Q: What does rVV10 give for C22H12S2 (P21) (at 6 GPa)?
A: The conduction-band effective mass is 1.26 mₑ.

Task: estimate the mBJ result for InAlSb2 (R3m) (+2% biaxial strain in the (0001) plane, other dimensions held).
Answer: conduction-band effective mass 0.06 mₑ

Task: estimate the BEEF-vdW result for TiCu$_5$ (F$\bar{4}$3m) ([110] axis strained uniaxially by +1%).
Answer: V/N 13.3 Å³ per atom

Q: What does r²SCAN give for Tl$_2$LiMnH$_6$ (P$\bar{3}$m1) (P = 2 GPa)?
A: The highest spin moment of any atom is 1.680 μB and the orbital moment m$_{orb}$ of the most strongly magnetic element is -0.018 μB.

Task: estimate the PBEsol result for Ag$_2$SbGaSe$_4$ (Aem2).
Answer: ΔE$_f$ -0.17 eV atom⁻¹

Task: estimate the HSEsol result for Ni$_5$GaP (P4/mmm).
Answer: lowest zone-centre optic mode frequency (negative when imaginary) 143.7 cm^-1

Q: What does B1WC give for SrFeBi$_2$O$_6$ (R3) ([0001] axis strained uniaxially by +3%)?
A: The highest spin moment of any atom is 4.084 μB.

Task: estimate the PBEsol result for ZrFeRhTl (F$\bar{4}$3m).
Answer: electronic DOS in a window of about ±0.2 eV centered on the Fermi energy 0.307 states/eV per atom, mean Fermi speed 2.629 10⁵ m/s, Hill shear modulus 75.05 GPa, VRH Young's modulus 197.8 GPa, stiffness matrix element C11 255.8 GPa and stiffness matrix element C12 143.7 GPa

Q: What does PBEsol give for Nb$_{12}$As$_3$P (Fm$\bar{3}$) (lattice parameters set to V$_{12}$As$_3$P values) (remark: doubtful: the average over energy may be far from the value at the Fermi level itself, and can even change the other way)?
A: The electronic DOS in a window of about ±0.4 eV centered on the Fermi energy is 0.519 states/eV per atom.

Task: estimate the PBEsol result for Dy$_2$CuGa (P4/mmm) ([001] axis strained uniaxially by -1.5%) (remark: not the ground state).
Answer: V/N 20.9 Å³ per atom

Q: What does LDA give for rock-salt YN?
A: The calculated band gap is 0.00 eV.
Measurements on it find a band gap of 1.5 eV.

Q: What does HSE06 give for SnF$_2$ (P4/nmm)?
A: The V/N is 15.1 Å³ per atom.
In experiments on SnF2 (P212121), the volume is 18.11 Å³/atom (diffraction).

Task: estimate the PBEsol result for Cd$_2$Si (Fm$\bar{3}$m).
Answer: electronic DOS in a window of about ±0.2 eV centered on the Fermi energy 0.232 states/eV per atom and mean Fermi speed 9.240 10⁵ m/s

Task: estimate the PBEsol result for Pb$_2$NbN$_3$ (C2/c).
Answer: ΔE$_f$ -0.16 eV atom⁻¹

Task: estimate the HSE06 result for Ca$_5$Mg (C2/m) (remark: doubtful: it relaxed to a cell whose proportions differ from the given one's by over 8%).
Answer: calculated band gap 0.00 eV

Q: What does PBEsol give for Be$_2$Ag$_4$SiGeS$_8$ (Amm2)?
A: The calculated E$_g$ (direct) is 0.835 eV.

Q: What does r²SCAN give for Mo$_2$WPt$_6$Cu$_3$ (Cmmm) (under biaxial strain of +1% in the (001) plane)?
A: The a-axis length is 3.954 Å, the unit-cell edge length b is 11.84 Å, the length of lattice vector c is 7.390 Å, the density ρ is 16.67 g/cm3, the average nearest-neighbour interatomic distance is 2.684 Å and the minimum first-shell distance around W is 2.736 Å.

Task: estimate the PBEsol result for Mo4V5CrCo2 (C2/m).
Answer: electronic DOS in a window of about ±0.4 eV centered on the Fermi energy 1.321 states/eV per atom, Hill shear modulus 80.97 GPa, VRH Young's modulus 219.1 GPa, Poisson's ratio ν$_H$ in the Hill approximation 0.353, polycrystalline longitudinal elastic wave velocity v$_l$ 6.451 km s⁻¹ and aggregate shear-wave velocity V$_S$ 3.076 km s⁻¹

Q: What does HSE06 give for Ga$_4$Al$_3$P$_2$As$_5$ (R3m)?
A: The calculated band gap is 1.80 eV.

Q: What does PBEsol give for In$_2$Ga$_3$P$_5$ (Cm)?
A: The hole conductivity effective mass (directional harmonic mean) is 0.183 mₑ.

Task: estimate the PBE+U result for Ag6NiO4 (P63mc).
Answer: V/N 14.9 Å³ per atom

Task: estimate the PET-MAD-S 1.6 (machine-learned potential) result for 2H-InAgO$_2$ (P6$_3$/mmc).
Answer: Hill shear modulus 27.30 GPa, VRH Young's modulus 76.08 GPa, stiffness matrix element C11 172.0 GPa, stiffness matrix element C12 70.06 GPa, stiffness matrix element C13 81.57 GPa and stiffness matrix element C33 296.5 GPa

Task: estimate the PBEsol result for NaSbSeTe (R3m).
Answer: V/N 28.0 Å³ per atom

Task: estimate the HSE06 result for Y$_4$Ag$_2$ZnGa (R$\bar{3}$m) (sheared by +3.38% between the [1$\bar{1}$00] and [11$\bar{2}$0] axes).
Answer: electronic DOS in a window of about ±0.2 eV centered on the Fermi energy 0.512 states/eV per atom, strain energy per atom 2.819 meV/atom and shear stress 1.161 GPa